Calculated properties

When rhombohedral SnPbNa$_{2}$Cl$_{6}$ (R3) is calculated with r²SCAN, the cell volume per atom is 28.7 Å³/atom.
We ran GGA-PBEsol on monoclinic Al$_{3}$InN$_{2}$P$_{2}$ (Cm) and found that its cell volume per atom is 15.7 Å³/atom.
We ran rVV10 on Ca4I5Cl3 (Cm) and found that its cell volume per atom is 35.9 Å³/atom.
When orthorhombic PtNb (Pmma) is calculated with HSE, the cell volume per atom is 16.0 Å³/atom.
We ran mBEEF on half-Heusler CuMgSb and found that its cell volume per atom is 19.4 Å³/atom. Experiment gives CuMgSb (F-43m) a volume of 19.55 Å³/atom (diffraction).
We ran vdW-DF2 on rhombohedral ZnCdSe$_{2}$ (R3m) (-1% (0001) biaxial strain) and found that its cell volume per atom is 27.9 Å³/atom.
When orthorhombic Zn$_{3}$SSe$_{2}$ (Imm2) is calculated with Stillinger-Weber (force field), the cell volume per atom is 21.9 Å³/atom.
We ran GGA-PBEsol on orthorhombic molybdenum(VI) oxide (MoO$_{3}$) (Pnna) and found that its cell volume per atom is 13.7 Å³/atom. In experiments on MoO3 (Pnma), the volume is 12.68 Å³/atom (293 K, diffraction).
We ran HSE on rhombohedral Zn$_{3}$Cd$_{2}$S$_{2}$Te$_{3}$ (R3m) (+0.8% (0001) biaxial strain) and found that its cell volume per atom is 27.9 Å³/atom.
We ran GGA-PBEsol on orthorhombic CdMgS$_{2}$ (Pmmn) and found that its cell volume per atom is 18.6 Å³/atom.
When ordered In0.5Ga0.25Al0.25Sb (P-4m2) is calculated with GGA-PBEsol, the cell volume per atom is 31.7 Å³/atom.
We ran HSE on Ga2SbTeSe3 (Cm) and found that its cell volume per atom is 28.1 Å³/atom.
We ran r²SCAN on trigonal B$_{3}$P$_{2}$N (P3m1) and found that its cell volume per atom is 9.7 Å³/atom.
We ran GGA-PBEsol on monoclinic NbLaCaBaO$_{6}$ (Cm) and found that its cell volume per atom is 14.9 Å³/atom.
When Sc4ZnCd3Sn4 (Imm2) is calculated with GGA-PBEsol, the cell volume per atom is 21.2 Å³/atom.
When Ag2PbTiS2Se2 (C2) is calculated with LDA, the cell volume per atom is 22.5 Å³/atom.
When rhombohedral In$_{4}$GaAs$_{3}$P$_{2}$ (R3m) (at p = 2 GPa) is calculated with PET-OMat-S (machine-learned potential), the cell volume per atom is 26.3 Å³/atom.
When CuAu-ordered copper indium sulfide (-1% (001) biaxial strain) is calculated with HSE, the cell volume per atom is 21.4 Å³/atom. When unstrained CuInS2 (I-42d) is measured, the volume is 21.22 Å³/atom (diffraction).
When cubic Pt$_{3}$Al (Pm-3m) is calculated with rMS-RPBEl, the cell volume per atom is 14.5 Å³/atom.
When CdSiBi2 (I-42d) (+2% uniaxial strain along [100]) is calculated with GGA-PBEsol, the cell volume per atom is 33.2 Å³/atom.
We ran GAM on tetragonal BiIn$_{2}$LiS$_{2}$ (I-4m2) and found that its cell volume per atom is 29.7 Å³/atom.
When tetragonal manganese diantimonide (MnSb$_{2}$) (I4/mcm) is calculated with PET-OMat-S (machine-learned potential), the cell volume per atom is 20.7 Å³/atom.
When orthorhombic trifluorophosphine (PF$_{3}$) (Ama2) (at p = 1 GPa) is calculated with HSE06+D3(BJ), the cell volume per atom is 16.2 Å³/atom.
We ran PET-OMat-S (machine-learned potential) on CdP2 (Pna21) (-2.4% biaxial strain in the (001) plane) and found that its cell volume per atom is 23.4 Å³/atom. As measured, unstrained CdP2 (Pna21) has a volume of 23.07 Å³/atom (diffraction).
When tetragonal indium niobate (InNbO$_{4}$) (I-4m2) is calculated with r²SCAN, the cell volume per atom is 14.0 Å³/atom. Experiment gives InNbO4 (P2/c) a volume of 11.96 Å³/atom (diffraction).
When rhombohedral HgCd$_{3}$Te$_{4}$ (R3m) (+2.25% uniaxial strain parallel to [1-100]) is calculated with PET-OMat-S (machine-learned potential), the cell volume per atom is 36.8 Å³/atom.
When Cu2InGaS4 (I-42m) is calculated with GGA-PBEsol, the cell volume per atom is 19.5 Å³/atom.
When In3Ga2N5 (R3m) is calculated with GFN1-xTB (tight binding), the cell volume per atom is 15.4 Å³/atom.
We ran SCAN+rVV10 on monoclinic Rb$_{3}$Cs$_{5}$Te$_{4}$ (Pm) and found that its cell volume per atom is 49.2 Å³/atom.
We ran optB88-vdW on β-magnesium silver antimonide (+0.75% (100) biaxial strain) and found that its cell volume per atom is 22.7 Å³/atom. Experiment gives unstrained MgAgSb (I-4c2) a volume of 22.27 Å³/atom (diffraction).
When orthorhombic Ru$_{2}$TiWC$_{4}$ (Pmm2) is calculated with SevenNet-0 (machine-learned potential), the cell volume per atom is 10.0 Å³/atom.
When TiNbCu2Si4 (P4mm) is calculated with PET-OMAD-S (machine-learned potential), the cell volume per atom is 13.6 Å³/atom.